Calculated properties

In3AlAs2Sb2 [P3m1], -1% uniaxial strain along [0001]; GGA-PBEsol (remark: without LO-TO splitting); top zone-centre optical mode: 331 cm-1
tetragonal ordered Mg0.5Zn0.5Te [P-4m2], -0.75% equibiaxial strain in (001); r²SCAN (remark: without LO-TO splitting); top zone-centre optical mode: 305 cm-1
rhombohedral GePbSi6 [R3m]; PET-MAD-S 1.6 (machine-learned potential); lowest zone-center optical phonon frequency (negative if imaginary): 78.63 cm-1; κl,avg (300 K): 24.72 W/(m·K); phonon thermal conductivity perpendicular to the c-axis at room temperature: 23.34 W/(m·K); phonon thermal conductivity along the c-axis at room temperature: 27.48 W/(m·K); isotopically pure lattice thermal conductivity κ_pure at room temperature, averaged over x, y and z: 25.79 W/(m·K)
SrGa2Se2Te2 [Cccm], on the lattice of BaGa2Se2Te2; GLLB-SC; theoretical smallest direct gap: 2.142 eV
Al2Ga2PAs3 [Pmm2]; MGGAC; theoretical band gap: 2.12 eV
stannite-type AZTS, +1% equibiaxial strain in (001); CAM-B3LYP; V/N: 23.7 Å³ per atom
tetragonal Al2NOSc4Zr2 [I4/mmm]; HSE; formation enthalpy: -1.26 eV atom⁻¹
rutile germanium(IV) oxide [P4_2/mnm], uniaxial [001] strain of +1.6%; SevenNet-l3i5 (machine-learned potential); strain energy: 2.799 meV per atom; stress along the uniaxial loading direction (positive for tension): 5.704 GPa
cubic F6RbTc [Fm-3m]; r²SCAN; ρ: 2.413 g/cm³; average nearest-neighbor distance: 1.991 Å; lattice constant a: 9.355 Å
ZnSn2C3N6 [C2/m], at 16 GPa; HSE (remark: without LO-TO splitting); top zone-centre optical mode: 2092 cm-1
O1-NiO2 [P-3m1], +2.4% shear strain between [1-100] and [0001]; r2SCAN+D3(BJ); lowest zone-center optical phonon frequency (negative if imaginary): 531.9 cm-1
monoclinic BaMgSr2Te4 [P2/m]; r²SCAN; theoretical smallest direct gap: 1.960 eV
tetragonal FeInRh2 [P4/mmm], uniaxial [100] strain of -4.5%; r²SCAN; density of states within about 0.2 eV of the Fermi energy: 0.401 states/eV per atom; mean Fermi speed: 4.738 10⁵ m/s; degree of spin polarisation around EF: -22.99 %; largest local spin magnetic moment μ_spin: 3.457 μB; strain energy: 9.214 meV per atom; stress along the uniaxial loading direction (positive for tension): -6.676 GPa
trigonal InO6ScW [P-31c]; r²SCAN; lowest zone-center optical phonon frequency (negative if imaginary): 86.44 cm-1
monoclinic AlB3P4 [Cm], (010) biaxial strain, ε∥ = +1.6%, ε⊥ = 0; AM05; theoretical band gap: 0.31 eV
monoclinic ordered AlP0.4As0.6 [Cm]; r²SCAN; lattice constant a: 13.13 Å; lattice parameter b: 3.958 Å; lattice parameter c: 9.693 Å; ρ: 3.195 g/cm³; average nearest-neighbor distance: 2.399 Å; conventional unit cell angle β: 119.5 °
Nb6Mo4CoRu [I4/mmm]; vdW-DF-cx (remark: doubtful: it includes the strain energy of another functional's geometry); formation enthalpy: -0.12 eV atom⁻¹
tetragonal AgCu2GaS4 [I-42m]; PET-OMat-S (machine-learned potential); formation enthalpy: -0.33 eV atom⁻¹
TiNbMoCu [F-43m], -1% biaxial strain in the (001) plane; r²SCAN; density of states within about 0.2 eV of the Fermi energy: 0.940 states/eV per atom; mean Fermi speed: 3.457 10⁵ m/s; strain energy: 1.496 meV per atom; mean in-plane stress (negative in compression): -1.603 GPa
monoclinic ordered AgAlS0.5Te0.5Se [C2]; AM05; theoretical band gap: 1.47 eV
Hf2GaC [P63/mmc]; r2SCAN+SOC; V/N: 16.2 Å³ per atom
monoclinic Ga2HgS2Se2 [C2], +3% [100]/[010] shear strain; TASK; theoretical band gap: 2.32 eV
γ-gallium monoselenide; r2SCAN+D3(BJ); theoretical smallest direct gap: 1.432 eV [expt.: band gap = 2.0 eV]
alpha-Bi2O5Se [Aem2]; r2SCAN+D3(BJ); V/N: 15.8 Å³ per atom [expt.: volume = 15.91 Å³/atom (293 K, diffraction)]